DFT results

Formula, Symmetry, Method, Atomic volume [Å³/atom], experiment
Mn2FeCo2Ni7, Pm, MEAM (force field), 11.3, -
tetragonal BiBaO₂Br, "I4mm, No. 107", PBE+D3(BJ), 22.9, -
orthorhombic Ni₃Ru, "Pmmn, No. 59", PET-OMat-S (machine-learned potential), 11.6, -
α-cristobalite germania, "P4₁2₁2, No. 92", r²SCAN, 14.7, GeO2 (P42/mnm): volume = 9.26 Å³/atom (diffraction)